AlBBaF2O3 (space group P63/m, No. 176); TPSS; theoretical minimum direct band gap: 6.758 eV [observed: AlBBaF2O3 (P-62c): optical gap = 7.52 eV (UV absorption edge)]
AsN3O2Si4 (space group Cc, No. 9), P1 order with 31% unlike pairs; r2SCAN meta-GGA; cell volume per atom: 13.3 A^3/atom
Ru5NiAl6 (space group Cmmm); vdW-DF3-opt1; density of states within about 0.4 eV of the Fermi energy: 0.609 states/eV per atom
B3CsS5 (space group P1, No. 1), +1.5% uniaxial strain along [100]; optB88-vdW; electron effective mass: 1.20 m_e
Cu2Pd3 (space group R-3m, No. 166); r2SCAN+SOC; cell volume per atom: 13.7 A^3/atom
AgAu4Bi (space group C2/m, No. 12); DFT (PBEsol); ΔHf: 0.03 eV/atom
Au4AgGa (space group Cmmm); r2SCAN+rVV10; cell volume per atom: 17.0 A^3/atom
Al6Ni5Ru (space group Cmmm, No. 65); r2SCAN meta-GGA; bulk modulus B0: 183 GPa
Zr8MnNi (space group C2/m), +1.5% uniaxial strain along [010], other dimensions held; DFT (PBEsol); density of states within about 0.2 eV of the Fermi energy: 1.247 states/eV per atom; total energy per atom referenced to zero strain: 2.392 meV per atom; applied uniaxial stress (σ > 0 for tension): 2.623 GPa
Ge4SiC3 (space group Pmm2), at 2 GPa; mBEEF; theoretical minimum direct band gap: 0.645 eV
AlMn4Ru3 (space group Immm, No. 71), on the lattice of Mn4Fe3Al; DFT (PBEsol); theoretical band-gap energy: 0.00 eV
MgPd4O8 (space group R-3m), +3.6% shear strain between [11-20] and [1-100]; DFT-LDA (remark: doubtful: the cells may differ in a second way, such as a distortion that only some of them made, so their differences needn't come from the stated change); density of states within about 0.4 eV of the Fermi energy: 0.497 states/eV per atom
Al2S4Zn (space group P-3m1, No. 164); HSE06+D3; cell volume per atom: 20.3 A^3/atom [observed: Al2S4Zn (Fd-3m): volume = 17.88 Å³/atom (diffraction)]
WPd4 (space group I4/m); SevenNet-l3i5 (machine-learned potential) (remark: without LO-TO splitting); highest optical phonon frequency at Γ: 192 cm⁻¹
C4H16Cl6N2Pt (space group Immm), -0.8% uniaxial strain along [100]; WC (remark: doubtful); mh* (harmonic average over directions): 4.734 m_e
Zn2Cd3S3Se2 (space group R3m); PET-OMat-S (machine-learned potential); lowest Γ-point phonon frequency excluding acoustic modes (imaginary reported as negative): 28.06 cm⁻¹
CoGeSr2 (space group R3m, No. 160); DFT (PBEsol) (remark: doubtful: differences from other cells or methods may come from unequal k-meshes, smearings or other settings); elastic stiffness constant C44: 3.60 GPa
CdF6Mo (space group P63/mmc, No. 194), on the lattice of HgMoF6; r2SCAN meta-GGA; nearest-neighbor distance averaged over all atoms: 2.037 angstrom; mean distance between the cadmium site and the 12 closest atoms: 3.210 angstrom
LiCaFe2F7 (space group Imma); PBE+U; cell volume per atom: 13.0 A^3/atom
Ni4Pd2ReZn (space group P-4m2, No. 115); r2SCAN meta-GGA; cell volume per atom: 12.4 A^3/atom
Ba4Hf3O10 (space group I4/mmm), -2% uniaxial strain along [001]; HSE06 hybrid DFT; a: 4.175 angstrom; unit cell dimension c: 29.43 angstrom; crystal density: 8.059 g cm⁻³; nearest-neighbor distance averaged over all atoms: 2.222 angstrom; smallest first-neighbour distance of oxygen: 2.039 angstrom; maximum distance from O to its first-shell neighbors: 2.087 angstrom
1T-TiTe2 (space group P-3m1), -3% biaxial strain in the (11-20) plane; rVV10; density of states within about 0.2 eV of the Fermi energy: 0.514 states/eV per atom; average electron speed at the Fermi level: 3.853 10⁵ m/s; total energy per atom referenced to zero strain: 12.91 meV per atom; mean in-plane normal stress in the tension-positive convention: -2.528 GPa
Co20FeMnNi2 (space group Amm2, No. 38); r2SCAN meta-GGA; density of states within about 0.4 eV of the Fermi energy: 0.763 states/eV per atom; spin polarization around the Fermi energy: -66.66 %; highest spin magnetic moment among all atomic sites: 3.379 μ_B
BaCaSc4O8 (space group F-43m); rigid-ion Morse (force field); longitudinal sound velocity vl (polycrystalline): 6.462 km/s; vt (polycrystal): 2.636 km/s; ΘD (elastic): 365.3 K
SSeW (space group P3m1, No. 156), -0.75% biaxial strain in the (0001) plane; r2SCAN+D3(BJ); cell volume per atom: 19.0 A^3/atom
Ag2Cl3Li (space group Cmcm, No. 63); r2SCAN meta-GGA; strong optical absorption onset E_onset at 10 μm⁻¹: 4.020 eV; reflectivity at 589 nm: 12.16 %; real refractive index (589 nm): 2.071; extinction coefficient at 589 nm: 0.000; real refractive index (193 nm): 2.015; extinction coefficient at 193 nm: 0.663
Au2PbSn3 (space group Pn-3m, No. 224); DFT-LDA (remark: doubtful: it includes the strain energy of another functional's geometry); ΔHf: -0.10 eV/atom
Al2S3 (space group Cm, No. 8); HSE06 hybrid DFT; mean distance between the aluminum site and the 4 closest atoms: 2.267 angstrom
AgHg2InS2Se2 (space group Pc, No. 7); DFT (PBEsol); cell volume per atom: 26.3 A^3/atom
HfSi2 (space group P6222, No. 180), on the lattice of TiSi2; r2SCAN+SOC; density of states within about 0.2 eV of the Fermi energy: 0.294 states/eV per atom
CoIrY2 (space group P4/mmm, No. 123); DFT (PBEsol); μ_orb of the most magnetic element: 0.039 μ_B
AlGaMg4O7 (space group P63/mmc, No. 194); ωB97X; theoretical band-gap energy: 9.92 eV